- rhombohedral Zn₄MgSe₅ (R3m): evGW0@PBEsol calculated energy gap 2.55 eV
- orthorhombic CdMgTi₄ (Cmmm): HSE06 hybrid DFT (remark: doubtful: the average over energy may be far from the value at the Fermi level itself, and can even change the other way) D(E) averaged from about 0.4 eV below to about 0.4 eV above E_F 0.416 states/eV per atom
- tetragonal ZrS (P4/nmm), -1.6% biaxial strain in the (110) plane: GGA-PBEsol (remark: doubtful) ⟨v_F⟩ 5.279 10⁵ m/s
- monoclinic NiV (P2₁/m), -1.6% uniaxial strain along [010]: MEAM (force field) E(ε) − E(0) 2.802 meV per atom, σ_uniaxial (tensile > 0) -4.494 GPa
- Cs2SrSn2Se3S (Cm): GGA-PBEsol bulk modulus B 23 GPa
- tetragonal Co₂ZrCa (P4/mmm), on the lattice of CaZrIr2: GGA-PBEsol D(E) averaged from about 0.2 eV below to about 0.2 eV above E_F 0.713 states/eV per atom, DOS spin polarization near E_F -7.88 %, largest single-site spin moment (m_max) 0.467 μ_B
- tetragonal Ag₃Ni (P4/mmm): EAM (force field) bulk modulus B 111 GPa
- rhombohedral AlTl₃In₃As₇ (R3m): MACE-MPA-0 (machine-learned potential) volume per atom 29.4 Å³ per atom
- Ta4Zr2C3 (P31m): TM volume per atom 14.6 Å³ per atom
- full-Heusler Co₂MnGe, -1.5% biaxial strain in the (001) plane: r2SCAN+rVV10 volume per atom 11.2 Å³ per atom
- hexagonal AlRuZr (P-62m): AM05 (remark: doubtful: it includes the strain energy of another functional's geometry) enthalpy of formation -0.59 eV atom⁻¹
- Cd4STe3 (Pmn21): optPBE-vdW volume per atom 33.8 Å³ per atom
- rock-salt ZrN (Fm-3m), +1.2% uniaxial strain along [001]: r2SCAN meta-GGA D(E) averaged from about 0.2 eV below to about 0.2 eV above E_F 0.329 states/eV per atom, ⟨v_F⟩ 10.25 10⁵ m/s, free-carrier plasma energy averaged over all directions 8.853 eV, free-carrier plasma energy in the ab plane 8.903 eV, c-axis unscreened plasma energy 8.752 eV, bulk resistivity × MFP, directional mean 6.735 10⁻¹⁶ Ω m²; vs experiment: ZrN (Fm-3m): plasma energy = 7.35 eV (film, 295 K, Drude-Lorentz fit to published optical spectra), plasma energy = 8.08 eV (film, Drude-Lorentz fit to a published dielectric function)
- monoclinic Mg₂Si₂PSbAs₂ (C2), +3% biaxial strain in the (001) plane, other dimensions held: r2SCAN meta-GGA (remark: doubtful) static dielectric constant ε_0 12.0
- BaPd2As2 (P4/mmm): vdW-DF2 calculated energy gap 0.00 eV; vs experiment: band gap = 0 eV (a metal, no gap)
- orthorhombic Au₂Cs₄PSb (Amm2): PET-MAD-S 1.6 (machine-learned potential) volume per atom 38.7 Å³ per atom
- TiCr2 (Fd-3m), +3% biaxial strain in the (001) plane: DFT-LDA (remark: without LO-TO splitting) highest-frequency Γ mode without LO–TO splitting 421 cm-1
- tetragonal NiPt₂Mo (P4/mmm): EAM (force field) C44 68.48 GPa, Poisson's ratio (Hill) 0.402, longitudinal wave velocity of the polycrystalline aggregate 3.879 km/s, shear sound speed (polycrystalline) 1.571 km/s, Θ_D (elastic) 218.8 K
- hexagonal NbLiTe₂ (P6₃/mmc): LAK enthalpy of formation -0.66 eV atom⁻¹
- monoclinic CdLiKO₂ (C2/m): vdW-DF-C09 (remark: doubtful) hole effective mass m_h* harmonically averaged over directions 2.387 mₑ
- α-Sn (Fd-3m): PET-OMAD-S (machine-learned potential) (remark: without LO-TO splitting) highest-frequency Γ mode without LO–TO splitting 183 cm-1; vs experiment: Sn (diamond cubic (alpha-Sn), Fd-3m): highest zone-centre phonon = 198 cm⁻¹ (film, 300 K, Raman spectroscopy)
- monoclinic Sn₂CaSrTeS₃ (Pm): DFT-LDA (remark: doubtful: it includes the strain energy of another functional's geometry) enthalpy of formation -1.20 eV atom⁻¹
- rhombohedral Ag₂LaKI₆ (R3): TASK electron effective mass 2.01 mₑ
- tetragonal RhVZr₂ (P4/mmm): PET-OMat-S (machine-learned potential) bulk modulus B 114 GPa